DFT results

ScPdCuGe2 [I-4m2], -3.6% biaxial strain in the (001) plane by HISS (remark: without LO-TO splitting) → maximum zone-center phonon frequency (no LO-TO splitting) 319 cm^-1
Al6AsP2Sb3 [C2/m] by GGA-PBEsol (remark: without LO-TO splitting) → maximum zone-center phonon frequency (no LO-TO splitting) 307 cm^-1
trigonal In6P3BiSb2 [No. 156] by r²SCAN (remark: without LO-TO splitting) → maximum zone-center phonon frequency (no LO-TO splitting) 310 cm^-1
hexagonal CoNi5 [No. 189] by EAM (force field) (remark: without LO-TO splitting) → maximum zone-center phonon frequency (no LO-TO splitting) 311 cm^-1
monoclinic PoCl [No. 12], +0.75% biaxial strain in the (001) plane by HSE06+D3(BJ) (remark: without LO-TO splitting) → maximum zone-center phonon frequency (no LO-TO splitting) 267 cm^-1
orthorhombic SnGe4 [No. 74], +1.2% biaxial strain in the (100) plane by r²SCAN (remark: without LO-TO splitting) → maximum zone-center phonon frequency (no LO-TO splitting) 272 cm^-1
hexagonal TiPtAl [No. 194], -1.2% uniaxial strain along [11-20] by EAM (force field) (remark: without LO-TO splitting) → maximum zone-center phonon frequency (no LO-TO splitting) 307 cm^-1
RbK2ScCl6 [R-3], +0.5% uniaxial strain along [11-20] by r2SCAN+D3(BJ) (remark: without LO-TO splitting) → maximum zone-center phonon frequency (no LO-TO splitting) 289 cm^-1
monoclinic K2ScInO4 [No. 10] by GGA-PBEsol (remark: without LO-TO splitting) → maximum zone-center phonon frequency (no LO-TO splitting) 509 cm^-1
tetragonal Sc6CuAuIn4 [No. 139], -3% biaxial strain in the (001) plane by MACE-MPA-0 (machine-learned potential) (remark: without LO-TO splitting) → maximum zone-center phonon frequency (no LO-TO splitting) 208 cm^-1
orthorhombic CuSiSO2 [No. 26], at 4 GPa by rVV10 (remark: without LO-TO splitting) → maximum zone-center phonon frequency (no LO-TO splitting) 915 cm^-1
tetragonal MoRh [No. 123] by PET-OMAD-S (machine-learned potential) (remark: without LO-TO splitting) → maximum zone-center phonon frequency (no LO-TO splitting) 201 cm^-1
rocksalt GaTe [No. 225] by HSE (remark: without LO-TO splitting) → maximum zone-center phonon frequency (no LO-TO splitting) 75 cm^-1 [observed: GaTe (C2/m): highest zone-centre phonon = 284 cm⁻¹ (Raman scattering)]
tetragonal CaPd3B [No. 99] by r²SCAN (remark: without LO-TO splitting) → maximum zone-center phonon frequency (no LO-TO splitting) 524 cm^-1
orthorhombic FrPtH [No. 63] by HSE (remark: without LO-TO splitting) → maximum zone-center phonon frequency (no LO-TO splitting) 1725 cm^-1
KInCl3 [R3], -1% biaxial strain in the (0001) plane by GGA-PBEsol (remark: without LO-TO splitting) → maximum zone-center phonon frequency (no LO-TO splitting) 249 cm^-1